MACE-MPA-0 (machine-learned potential) predicts that Nb2TiVO8 [Cm] (-0.8% biaxial strain in the (001) plane) has a volume of 13.3 A^3/atom.
DFT-PBE gives Pb2WO5 [C2/m] a volume of 18.9 A^3/atom.
MACE-MPA-0+D3(BJ) (machine-learned potential) gives YSc2InN4 [R3m] (-2.4% biaxial strain in the (0001) plane) a volume of 11.9 A^3/atom.
LDA (VWN) predicts that HgMg2Se3 [P-3m1] (remark: doubtful) has a N(E) within ~0.2 eV of EF of 0.099 states/eV per atom.
PBE+D3(BJ) predicts that HfPtCl6 [P312] (at 3 GPa) has a volume of 21.1 A^3/atom.
DFT-PBEsol predicts that matlockite-type BaFI [P4/nmm] has a volume of 27.7 A^3/atom. In experiments on it, the volume is 28.74 Å³/atom (diffraction).
DFT-PBE gives HfGeN2 [P4/mmm] a formation energy per atom of -0.52 eV per atom.
PBE+D3(BJ) gives Si4CGe3 [Amm2] (remark: doubtful) a N(E) within ~0.2 eV of EF of 0.109 states/eV per atom.